Calculated properties

Q: What does r²SCAN+rVV10 give for trigonal nickel hydroxide [P3̄m1]?
A: The formation energy is -1.1 eV per atom.
Experimentally, Ni(OH)2 (P-3m1) has a formation enthalpy of -128.6 kcal/mol (C6 type, 298 K).

Q: What does PBE give for tetragonal lead aluminate [I4̄]?
A: The formation energy is -2.4 eV per atom.

Q: What does r2SCAN give for hexagonal Zr₅Sb₃ [P6₃/mcm]?
A: The atomic volume is 23 Å³ per atom.

Q: What does HSE06 give for monoclinic dicalcium magnesium disilicate [P2₁/c]?
A: The theoretical band gap is 6.4 eV.
In the lab, Ca2MgSi2O7 (P-421m) shows an optical gap of 7.0 eV (roughly, between 10 K and room temperature, from the excitation spectra of Eu²⁺).

Task: estimate the PBEsol result for cubic LiCu₃O₄ [Pm3̄n] (compare: mixture).
Answer: PBEsol band gap 0.00 eV

Task: estimate the r2SCAN result for CePt2Al2 [P4/nmm].
Answer: formation energy -1.2 eV per atom

Q: What does r²SCAN+rVV10 give for tetragonal PdAu [I4₁/amd]?
A: The Au d-band centre (occupied states only) is -3.98 eV.

Task: estimate the r2SCAN result for orthorhombic LuHf₄Ga₄As [Pmmn].
Answer: magnetic moment per atom 0.0 Bohr magnetons per atom

Task: estimate the r²SCAN+U result for YFe(BO3)2 [R32].
Answer: formation energy -2.8 eV per atom

Task: estimate the PBE result for tetragonal Hf₂TaPt₃Sn₃ [I4̄m2].
Answer: D_calc 12.76 g cm⁻³, formation energy with respect to competing phases 86 meV atom⁻¹, cohesive energy Ec 5.94 eV per atom and DOS at EF 0.62 per eV per atom

Task: estimate the r2SCAN result for Co2WGa [Fm-3m].
Answer: atomic volume 13 Å³ per atom

Q: What does r2SCAN give for rhombohedral KLaO₂ [R3̄m]?
A: The D_calc is 4.69 g cm⁻³, the formation energy with respect to competing phases is -112 meV atom⁻¹ and the cohesive energy Ec is 5.48 eV per atom.
Measurements on KLaO2 (R-3m) find a density of 4.72 g/cm³ (α-NaFeO2 type, X-ray density).